First-principles data

* Cr<sub>3</sub>Fe<sub>3</sub>Sn<sub>2</sub> in No. 187, under uniaxial strain of -1% in the [0001] direction: vdW-DF-cx magnetization M 0.87 μB/atom
* TaMnRuAl in No. 216, biaxially strained by -0.5% in the (001) plane: DFT-PBE magnetization M 0.24 μB/atom
* Fe<sub>2</sub>CoPd<sub>2</sub>Ni in No. 38, under uniaxial strain of -1.5% in the [010] direction: DFT-PBEsol magnetization M 1.49 μB/atom
* Ni<sub>3</sub>MoF<sub>12</sub> in No. 139: PBE+U magnetization M 0.02 μB/atom
* FePtPdNi in Pmmm, +2% uniaxial strain along [001], other dimensions held: optB86b-vdW magnetization M 1.17 μB/atom
* Sr2CoTeO6 in P21/c: DFT-r2SCAN magnetization M 0.00 μB/atom
* VWN<sub>2</sub>Se<sub>2</sub> in No. 123: PBE+D3(BJ) magnetization M 0.18 μB/atom
* FeGa in No. 221, at the lattice parameters of RuGa: DFT (LDA) magnetization M 0.39 μB/atom
* Li<sub>3</sub>FeN<sub>2</sub> in No. 72: DFT-PBE magnetization M 0.16 μB/atom
* CrTi3ZrN5 in I4mm, -1.6% biaxial strain in the (001) plane: DFT-PBEsol magnetization M 0.23 μB/atom
* CrSBr, 2D form, uniaxial ΔL/L<sub>0</sub> = -2.4% along the in-plane direction orthogonal to a shortest lattice vector: MS2 magnetization M 1.00 μB/atom
* VSnSe4 in P2/m: r²SCAN+rVV10 magnetization M 0.18 μB/atom
* Gd3FeGaS7 in P63: PBE+U magnetization M 0.00 μB/atom
* MnZnTe<sub>2</sub> in No. 166, under uniaxial strain of +2.4% in the [0001] direction: DFT-r2SCAN magnetization M 1.09 μB/atom
* triphylite (LiFePO<sub>4</sub>), biaxially strained by +1% in the (001) plane: DFT-PBEsol magnetization M 0.57 μB/atom; vs measured: unstrained LiFePO4 (orthorhombic olivine, Pnma): saturation moment per atom = 0.6286 μB (single crystal, in a saturating field, 5 K, pulsed-field magnetization)
* CuAlCr<sub>4</sub>S<sub>8</sub> in No. 216, pressurized to 9 GPa: DFT-PBE magnetization M 0.85 μB/atom
* Co<sub>3</sub>Au<sub>3</sub>Sn<sub>2</sub> in No. 38, under uniaxial strain of -3% in the [100] direction: DFT-PBEsol magnetization M 0.51 μB/atom
* Mo<sub>2</sub>Ni<sub>6</sub>P<sub>3</sub> in No. 59: DFT-PBE magnetization M 0.00 μB/atom
* TaVS<sub>5</sub> in No. 38: DFT-PBEsol magnetization M 0.10 μB/atom
* FeCo<sub>2</sub>Pt in No. 187, at the lattice parameters of FeCo<sub>2</sub>Ni: DFT-PBEsol (remark: doubtful) magnetization M 0.75 μB/atom
* Sc2FeO3S in P-6m2, spins alternating (10-10) planes: DFT-PBEsol magnetization M 0.00 μB/atom
* ordered FeHf<sub>0.5</sub>Ti<sub>0.5</sub>O<sub>3</sub> in No. 146, pressurized to 4.5 GPa: DFT-r2SCAN magnetization M 0.42 μB/atom
* Co<sub>3</sub>Pt<sub>2</sub>Cu<sub>3</sub>Al<sub>8</sub> in No. 25: DFT-r2SCAN magnetization M 0.13 μB/atom
* NiFe in No. 129, P4/nmm starting geometry: DFT (LDA) magnetization M 1.48 μB/atom; vs measured: Fe0.5Ni0.5 (alloy, Fm-3m): saturation moment per atom = 1.69 μB (experimental value quoted from Swartzendruber et al.)
* CoZn<sub>5</sub>O<sub>6</sub> in No. 156, biaxially strained by +1% in the (0001) plane: DFT-PBEsol magnetization M 0.25 μB/atom
* Pt<sub>2</sub>NiCu<sub>3</sub> in No. 164, biaxially strained by +1% in the (0001) plane: DFT-PBEsol magnetization M 0.15 μB/atom
* VCo<sub>2</sub>NiSi<sub>2</sub> in No. 26: revTPSS magnetization M 0.37 μB/atom
* MnPdCoPt<sub>5</sub> in No. 25: DFT-PBEsol magnetization M 0.80 μB/atom
* ZrVN<sub>2</sub> in No. 123: DFT-PBE (remark: not the ground state) magnetization M 0.37 μB/atom
* ZrMnAu in No. 12: DFT-PBE magnetization M 0.96 μB/atom
* alpha-NaFeO2-type LiNiO<sub>2</sub>, biaxially strained by -0.75% in the (0001) plane: DFT-PBEsol magnetization M 0.25 μB/atom
* VWCrN<sub>3</sub> in No. 156, at the lattice parameters of TaWCrN<sub>3</sub>: DFT (LDA) (remark: doubtful: the result may owe much to the strain of another method's geometry) magnetization M 0.29 μB/atom